Simulation summary

| Formula | Space group | Case | Functional | Remark | Result | experiment |
|---|---|---|---|---|---|---|
| B3 AlAs | - | - | PBE+D3(BJ) | - | ⟨ε$_{∞}$⟩ 9.379; isotropically averaged refractive index n(λ → ∞) 3.062; n$_{e}$ − n$_{o}$ 0.000 | electronic permittivity = 8.16 (sphalerite, extrapolated to high frequency), refractive index = 3.178 (zincblende, 298 K, at band-gap photon energy) |
| AsGa$_{3}$Sb$_{2}$ | P3m1 | - | DFT-PBE | - | cell volume per atom 27.9 Å3/atom | - |
| AlAs$_{2}$B | Pmn2$_{1}$ | - | SevenNet-l3i5+D3(BJ) (machine-learned potential) | - | cell volume per atom 17.5 Å3/atom | - |
| ordered CuGa$_{0.5}$Al$_{0.5}$O$_{2}$ | P2/m | under an applied pressure of 10 GPa | DFT-HSE06 | - | calculated energy gap 3.06 eV | CuGa0.5Al0.5O2 (alloy, R-3m) at ambient pressure: band gap = 2.84 eV (optical absorption) |
| Nb3Rh | Pm-3n | +1.6% biaxial strain in the (001) plane, other dimensions held | WC | - | calculated energy gap 0.00 eV | unstrained Nb3Rh (A15, Pm-3n): band gap = 0 eV (a metal, no gap) |
| HfN$_{8}$PbSi$_{4}$ | Pm | - | DFT-PBEsol | - | mass per unit volume 5.893 g/cm³; mean NN distance 1.785 angstrom; unit-cell parameter a 7.729 angstrom; b 3.078 angstrom; c-axis length 7.949 angstrom; conventional unit-cell parameter β 114.6 deg | - |
| NbWC2 | P-6m2 | - | PET-MAD-S 1.6 (machine-learned potential) | - | ΔE$_{f}$ -0.25 eV atom⁻¹ | - |
| Cr$_{4}$KNi$_{3}$O$_{12}$ | Im-3 | - | PBE+U | - | cell volume per atom 10.1 Å3/atom | - |
| Li2BiNbS6 | R-3 | - | DFT-PBE | - | cell volume per atom 22.1 Å3/atom | - |
| LaOs$_{4}$Sb$_{12}$ | Im-3 | under an applied pressure of 4 GPa | DFT (LDA) | doubtful | density of states within about 0.4 eV of the Fermi energy 0.314 states/eV per atom | - |
| BiCu$_{6}$Zn | Pmm2 | +1% isotropic strain within the (010) plane | DFT (LDA) | - | density of states within about 0.2 eV of the Fermi energy 0.281 states/eV per atom | - |
| CdO$_{2}$Sn | P4mm | - | rev-vdW-DF2 | without LO-TO splitting | top zone-centre optical mode 468 cm^-1 | - |
| Ag$_{2}$AuIn$_{2}$Ni | P3m1 | - | SevenNet-0 (machine-learned potential) | - | frequency of the lowest Γ-point optical mode (negative values denote imaginary frequencies) 30.28 cm^-1 | - |
| TiFe | Pm-3m | - | DFT (LDA) | - | ΔE$_{f}$ -0.55 eV atom⁻¹ | formation enthalpy = -0.2332 eV/atom (298 K, solution calorimetry in liquid Al) |
| BiSbSe3 | - | sheet, +1% uniaxial strain along a shortest lattice vector | r²SCAN+D3(BJ) | doubtful | conduction band minimum below the vacuum level 5.07 eV | - |
| Cd2Re2O7 | Fd-3m | - | MACE-MPA-0 (machine-learned potential) | - | cell volume per atom 12.6 Å3/atom | volume = 12.13 Å³/atom (diffraction) |
| Cd$_{3}$Se$_{2}$SnTe$_{2}$ | Pm | - | DFT (LDA) | doubtful | cell volume per atom 24.8 Å3/atom | - |
| CCrHfN | Cm | - | DFT-PBEsol | - | largest local spin magnetic moment μ$_{spin}$ 2.025 μ_B | - |
| MgO$_{3}$Zn$_{2}$ | Cmc2$_{1}$ | ordered Cmc21 structure with 56% unlike-atom pairs | DFT-PBE | - | mass per unit volume 4.562 g/cm³; mean NN distance 1.992 angstrom; unit-cell parameter a 3.300 angstrom; b 17.05 angstrom; c-axis length 5.255 angstrom | - |
| WMo3N4 | P3m1 | P3m1 order with 12% unlike pairs | MACE-MPA-0 (machine-learned potential) | - | cell volume per atom 9.9 Å3/atom | - |
| ordered Sr$_{0.5}$Ca$_{0.5}$TiO$_{3}$ | I-42m | -4.5% isotropic strain within the (001) plane | DFT-PBEsol | - | ε$_{zz}$ (z normal to the (001) plane) 3.491 % | - |
| BaTiS3 | Amm2 | - | DFT (LDA) | - | ΔE$_{f}$ -1.83 eV atom⁻¹ | - |
| BaBiFeO$_{6}$Sr | F-43m | uniaxially strained by +0.5% along [110] | PET-OMat-S (machine-learned potential) | not the ground state; doubtful | cell volume per atom 14.4 Å3/atom | - |
| double perovskite Ba$_{2}$LuO$_{6}$Sb | - | - | DFT-PBEsol | - | cell volume per atom 14.4 Å3/atom | - |
| ordered Sn$_{0.5}$Si$_{0.5}$O$_{2}$ | Cmmm | +1% biaxial strain parallel to (010), zero out-of-plane strain | GW (G₀W₀@LDA) | - | calculated energy gap 3.93 eV | - |
| inverse perovskite Ba$_{3}$OPb | - | -1.6% isotropic strain within the (001) plane | RPBE | - | cell volume per atom 34.6 Å3/atom | unstrained Ba3OPb (Pm-3m): volume = 32.54 Å³/atom (diffraction) |
| zincblende CdO | - | -0.75% isotropic strain within the (001) plane | DFT (LDA) | without LO-TO splitting | top zone-centre optical mode 363 cm^-1 | unstrained CdO (rocksalt, Fm-3m): highest zone-centre phonon = 262 cm⁻¹ (infrared measurements) |
| alpha-Ga | - | -1.2% isotropic strain within the (001) plane | DFT-PBEsol | - | density of states within about 0.2 eV of the Fermi energy 0.199 states/eV per atom; elastic strain energy 2.062 meV atom⁻¹; average in-plane stress (tensile positive) -1.481 GPa | - |
| GeSi3 | R3m | - | DFT-r2SCAN | - | unit-cell parameter a 3.885 angstrom; c-axis length 19.03 angstrom; mass per unit volume 3.143 g/cm³; mean NN distance 2.366 angstrom | - |
| InGa2Sb3 | P63mc | - | PET-OMat-S (machine-learned potential) | - | bulk modulus B 40 GPa | - |
| In$_{2}$O$_{7}$Os$_{2}$ | Fd-3m | - | DFT-PBEsol | doubtful | ΔE$_{f}$ -1.21 eV atom⁻¹ | - |
| BiCu$_{2}$S$_{4}$Sb | P2$_{1}$/m | uniaxially strained by +1.2% along [010] | DFT-PBE | - | elastic strain energy 0.575 meV atom⁻¹; uniaxial stress (tension positive) 0.796 GPa | - |